{"compound": "Pb₂GeSn", "space_group": "R3m", "method": "PET-MAD-S 1.6 (machine-learned potential)", "K0 [GPa]": 41}
{"compound": "Pb3SnTe4", "space_group": "P4/mmm", "method": "SevenNet-0 (machine-learned potential)", "K0 [GPa]": 38}
{"compound": "HfV₃N₄", "space_group": "Pm3̄m", "method": "GGA-PBEsol", "K0 [GPa]": 313}
{"compound": "Pb₂SnTiO₆", "space_group": "Pmm2", "method": "SevenNet-l3i5 (machine-learned potential)", "K0 [GPa]": 63}
{"compound": "Au₅CuSn₆", "space_group": "P3̄m1", "method": "PET-OMat-S (machine-learned potential)", "K0 [GPa]": 70}
{"compound": "In₄SbAs₃", "space_group": "P4̄3m", "method": "PET-MAD-S 1.6 (machine-learned potential)", "K0 [GPa]": 52}
{"compound": "CSi₃", "space_group": "Cmcm", "method": "GFN1-xTB (tight binding)", "K0 [GPa]": 130}
{"compound": "GeSi7", "space_group": "P-4m2", "method": "GGA-PBE", "K0 [GPa]": 85}
{"compound": "Au2AgSn3", "space_group": "R-3c", "method": "GGA-PBEsol", "K0 [GPa]": 85}
{"compound": "Ag", "space_group": "Fm-3m", "measured": "bulk modulus 101.2 GPa (single crystal, from literature single-crystal elastic constants)", "method": "revPBE", "K0 [GPa]": 81}
{"compound": "AgTlSe", "space_group": "Pnma", "system": "on the lattice of AgTlTe", "method": "GGA-PBEsol", "K0 [GPa]": 28}
{"compound": "Ga₂AlAsSb₂", "space_group": "P3m1", "method": "r²SCAN", "K0 [GPa]": 58}
{"compound": "TlCaCl3", "space_group": "Pm-3m", "system": "on the lattice of CsCaCl3", "method": "GGA-PBE", "K0 [GPa]": 21}
{"compound": "Al₃N₂P", "space_group": "P3m1", "method": "PET-OMat-S (machine-learned potential)", "K0 [GPa]": 128}
{"compound": "ferrite (elemental iron)", "system": "body-centred cubic before optimization", "measured": "bulk modulus 167 GPa (α (bcc), 300 K)", "method": "PET-OMat-S (machine-learned potential)", "K0 [GPa]": 123}
{"compound": "TiZn", "space_group": "Pm3̄m", "system": "in the unit cell of MnZn", "method": "LDA", "K0 [GPa]": 275}